Formula, Symmetry, Case, experiment, Method, Remark, Result
MnWO4, #65, -, MnWO4 (P2/c): highest zone-centre phonon = 885 cm⁻¹ (Raman scattering), PBE, without LO-TO splitting, highest zone-center phonon 673 cm-1
GaAl2N3, P-3m1, +3.6% biaxial strain in the (10-10) plane, "GaAl2N3 (alloy, P63mc): band gap = 4.87 eV (film, optical transmittance and reflectance)", GW (G0W0@PBEsol), -, calculated band gap 3.33 eV
AlBiLu2O6, #87, -, -, PBEsol, -, formation energy -2.47 eV/atom
SrSnS2, P21/c, -, -, PET-OMat-S (machine-learned potential), -, bulk modulus 32 GPa
CuPt-ordered InP0.5As0.5, -, -, -, PET-OMAD-S (machine-learned potential), without LO-TO splitting, highest zone-center phonon 305 cm-1
NiPt2Fe, #10, keeping the FeCo2Ni lattice, -, PBEsol, -, calculated band gap 0.00 eV
SnTi2Pb3O9, #123, -, -, MACE-MPA-0 (machine-learned potential), without LO-TO splitting, highest zone-center phonon 743 cm-1
K, Im-3m, -, plasma energy = 3.9 eV, AM05, -, "density of states within about 0.2 eV of the Fermi level 0.747 states/eV per atom; mean Fermi velocity 8.344 10⁵ m/s; Drude plasma energy (mean over directions) 4.168 eV; resistivity times mean free path, ρλ (mean over directions) 22.26 10⁻¹⁶ Ω m²"
hexagonal close-packed thulium, -, +1.5% (0001) biaxial strain, -, PBE, doubtful: the result may have an error that comes from the set-up or the analysis, density of states within about 0.2 eV of the Fermi level 10.84 states/eV per atom; mean Fermi velocity 0.344 10⁵ m/s; spin polarisation near the Fermi level -91.92 %
zinc sulfide, #186, "at 12 GPa, starting from the P63mc structure", -, PBE, -, enthalpy relative to the R3m structure 0.38 meV/atom
YAl2, Fd-3m, -, "band gap = 0 eV (a metal, no gap)", rSCAN, -, calculated band gap 0.00 eV
β-Ag2Te, P21/c, -, "a = 8.162, b = 4.467, c = 8.973 Å (monoclinic beta phase, P21/c setting, on the paper's own axes), density = 8.32 g/cm³", PBE, -, lattice constant a 8.016 Å; lattice constant b 4.530 Å; lattice constant c 9.125 Å; density 8.105 g/cm³; mean distance to the nearest neighbour 2.880 Å; β of the conventional cell 121.9 °